Q: What does rev-vdW-DF2 give for SrTiO3 [P4mm] (on the lattice of BaTiO3)?
A: The average electron effective mass is 0.65 m_e.
As measured, SrTiO3 (Pm-3m) has an electron mass of 1.8 mₑ (roughly, a density-of-states mass, at light doping, below 9 K, from the electronic specific heat, on Nb-doped single crystals).

Task: estimate the DFT (PBEsol) result for CMo2NNb2 [P3m1].
Answer: D(E) averaged from about 0.2 eV below to about 0.2 eV above E_F 0.508 states/eV per atom

Task: estimate the MS-PBEl result for Co2F6Pb [P-31m] (remark: doubtful).
Answer: direction-averaged hole mass m_h (harmonic mean) 3.378 m_e

Q: What does DFT (PBEsol) give for Cu2HgSe4Sn [Amm2]?
A: The cell volume per atom is 24.4 Å³ per atom.
In the lab, Cu2HgSe4Sn (I-42m) shows a volume of 24.25 Å³/atom (diffraction).

Q: What does rSCAN give for As2LiNi2 [I4/mmm] (remark: doubtful: it includes the strain energy of another functional's geometry)?
A: The E_form is -0.42 eV/atom.

Task: estimate the BEEF-vdW result for CaZrSO6 [P312].
Answer: lowest Γ-point phonon frequency excluding acoustic modes (imaginary reported as negative) 42.28 1/cm

Task: estimate the r2SCAN-L result for Ge3S4Te2 [P3m1].
Answer: D(E) averaged from about 0.2 eV below to about 0.2 eV above E_F 0.494 states/eV per atom

Q: What does rev-vdW-DF2 give for MoS2Te2Ti [P-6m2]?
A: The net spin moment is 0.03 μB per atom.

Q: What does DFT (PBEsol) give for Cd12Gd3La [P-6m2]?
A: The cell volume per atom is 23.4 Å³ per atom.

Task: estimate the r2SCAN meta-GGA result for Zr2NiBiP [P63/mmc].
Answer: cell volume per atom 19.1 Å³ per atom

Q: What does DFT (PBEsol) give for BPt4U [P6/mmm]?
A: The D_calc is 18.00 g cm⁻³, the average nearest-neighbour interatomic distance is 2.434 Å, the a is 5.348 Å, the c-axis lattice parameter is 7.666 Å and the mean first-shell distance at the Pt site is 2.471 Å.

Task: estimate the PBE+U result for Tl2MnNiF7 [Imma].
Answer: cell volume per atom 15.9 Å³ per atom